Simulation summary

Sm₂Mn₃Sb₄S₁₂ [C2/m] was studied in LAK (remark: 4f moments left out), where its local spin moment on Mn equals 4.33 Bohr magnetons.
Within AM05, fluorite-type CoSi₂ [Fm3̄m] is found to have a longitudinal acoustic velocity (v_L) of 7.69 km/s, a shear wave velocity of 3.88 km/s and a Debye temperature θ_D of 556 K. Experiment gives it a Debye temperature of 520 K (calorimetric, low-temperature specific heat).
Within PBE+D3, Ba₃Tb₂P₄S₁₆ [Pbcn] is found to have an enthalpy of formation of -1.25 eV/atom.
half-Heusler MnIrSn was studied in DFT (r2SCAN), where its unit-cell parameter a equals 6.136 Å. Experiment gives it a = 6.182 Å (diffraction).